First-principles data

According to DFT (PBEsol), monoclinic Hg₂MgS₃ (Cc) (remark: doubtful: it relaxed to a cell whose proportions differ from the given one's by over 8%) has a volume of 24.3 Å³ per atom.

According to DFT (PBEsol), SrLiAs (P63/mmc) has a volume of 23.1 Å³ per atom. As measured, SrLiAs (Pnma) has a volume of 23.13 Å³/atom (295 K, diffraction).

According to PET-OMat-S (machine-learned potential), tetragonal Ga₅RuU (P4/mmm) (+2.4% [001] uniaxial strain) has a volume of 18.4 Å³ per atom.

At the r2SCAN meta-GGA level, orthorhombic Cs₂O₂Pd (Immm) shows a volume of 20.5 Å³ per atom.

At the SevenNet-l3i5 (machine-learned potential) level, Li3NpO4 (Fmmm) shows a volume of 10.6 Å³ per atom.

According to DFT (PBEsol), Au3I2ClBr6 (C2/m) has a volume of 30.4 Å³ per atom.

According to TM, cubic ordered Zr₀.₇₅Ti₀.₂₅O₂ (P-43m) has a volume of 11.0 Å³ per atom.

At the r2SCAN meta-GGA level, orthorhombic Ag₂S₂SiTe₂Zn (Fmm2) shows a volume of 25.2 Å³ per atom.

At the r²SCAN+rVV10 level, tetragonal CoRu₃Si₅W (P4mm) ((001) biaxial strain, ε = +2.4%) shows a volume of 12.6 Å³ per atom.

According to DFT (PBEsol), cubic AgBiF₆Rb₂ (Fm-3m) has a volume of 19.7 Å³ per atom.

At the r2SCAN meta-GGA level, PtLi7 (Fm-3m) shows a volume of 15.5 Å³ per atom.

According to rVV10, monoclinic SeSn (P2₁/m) (-1% [100] uniaxial strain) has a volume of 28.3 Å³ per atom. As measured, unstrained SeSn (Fm-3m) has a volume of 27.27 Å³/atom (diffraction).

At the r2SCAN meta-GGA level, cubic ordered RbMg₀.₅Cd₀.₅F₃ (Fm-3m) ((001) biaxial strain, ε = -1%) shows a volume of 14.9 Å³ per atom.

At the DFT (PBEsol) level, Mn6GaGe (P-6m2) shows a volume of 11.4 Å³ per atom.

According to HSE06 hybrid DFT, rhombohedral CoMoTi₃V₃ (R-3) has a volume of 14.3 Å³ per atom.

At the DFT-LDA level, cubic CuNi (Pm-3m) shows a volume of 10.4 Å³ per atom.